DFT results

CoNi₂Si₆ in Immm, #71, under biaxial strain of -0.5% in the (001) plane by MACE-MPA-0 (machine-learned potential) -> cell volume per atom 13 Å^3/atom
TiCl₄ in P2/c, #13 by PBE+D3(BJ) (remark: doubtful) -> conduction-band effective mass 3.78 m_0
SnWO₅ in I4mm, #107 by GGA-PBE (remark: doubtful) -> conduction-band effective mass 1.47 m_0
LiCr₂InF₈ in I422, #97 by PBE+U -> magnetic moment 0.7 Bohr magnetons per atom
ScAl₂BN₄ in Cm, #8, at p = 6 GPa by GGA-PBEsol -> calculated min. direct gap 2.041 eV
β-tin-type InSb by PET-OMAD-S (machine-learned potential) -> cell volume per atom 27 Å^3/atom; vs experimental value: InSb (F-43m): volume 34.12 Å³/atom (diffraction)
Bi₂TiAlO₆ in P4/mmm, #123 by SevenNet-l3i5 (machine-learned potential) -> ΔE_f -2.0 eV per atom
Co3Ni2Si10 in Immm, +2.4% uniaxial strain along [100] by GGA-PBE -> cell volume per atom 13 Å^3/atom
MoAg in Cmmm, #65, -2% [001] uniaxial strain by GGA-PBEsol -> cell volume per atom 16 Å^3/atom
AlB₃N₄ in Imm2, #44, at p = 2 GPa by WC -> calculated band gap E_g 2.0 eV
TiNbNi₄Al₂ in P4/mmm, #123, at the lattice parameters of TiNbRu₄Al₂ by GGA-PBEsol -> density of electronic states g(E) within roughly 0.2 eV on either side of the Fermi level 0.907 states/eV per atom
ZrTi₂ in P6/mmm, #191, under biaxial strain of +1% in the (0001) plane by EAM (force field) -> cell volume per atom 20 Å^3/atom
Ge₃Si₅ in Amm2, #38 by GFN1-xTB (tight binding) -> cell volume per atom 23 Å^3/atom
Eu₂Rh₄Pt₃In₁₆ in Cmmm, #65 by PBE+U -> maximum spin magnetic moment on a single atom 6.730 μB
LuTlPI in R3m, #160, under biaxial strain of -2.4% in the (0001) plane by PBE+D3(BJ) -> energy difference ΔE with respect to the unstrained lattice 8.969 meV atom⁻¹, average in-plane stress (σ_xx + σ_yy)/2 (tensile > 0) -2.051 GPa
CdCl2-type NiCl₂ by PET-OMat-S+D3(BJ) (machine-learned potential) (remark: without LO-TO splitting) -> highest-frequency Γ mode without LO–TO splitting 262 cm-1
NbWIr6 in P-6m2, +2% uniaxial strain along [0001] by rSCAN -> density of electronic states g(E) within roughly 0.2 eV on either side of the Fermi level 0.460 states/eV per atom
cuprite-type Ag₂O, [001]–[110] shear strain: +1.2% by GGA-PBE -> lowest optical phonon frequency at Γ (imaginary shown as negative) 42.60 cm-1
Sb4N3F3 in C2/m by DFT-LDA -> cell volume per atom 15 Å^3/atom
fluorite-type CoSi₂, at p = 3 GPa by PW91 -> lowest optical phonon frequency at Γ (imaginary shown as negative) 330.3 cm-1
CuSbF₄ in Cmmm, #65, at p = 8 GPa by GGA-PBEsol -> cell parameter a 6.687 angstrom, unit-cell edge length c 3.706 angstrom, calculated density 5.412 g/cm³, avg. NN distance r_NN 2.030 angstrom, distance from Cu to its farthest first-shell neighbor 2.230 angstrom, ΔV/V -9.330 %
cubic HfO2 in Fm-3m by GGA-PBEsol -> lowest optical phonon frequency at Γ (imaginary shown as negative) 237.8 cm-1, orientationally averaged electronic relative permittivity ε_r,∞ 5.229; vs experimental value: HfO2 (phase not stated): electronic permittivity 4 (refractive index squared)
Al3P2As in Pmm2 by DFT-LDA -> conduction-band effective mass 0.30 m_0
Ni₄GeSi in P6̄m2, #187 by SevenNet-l3i5 (machine-learned potential) -> cell volume per atom 11 Å^3/atom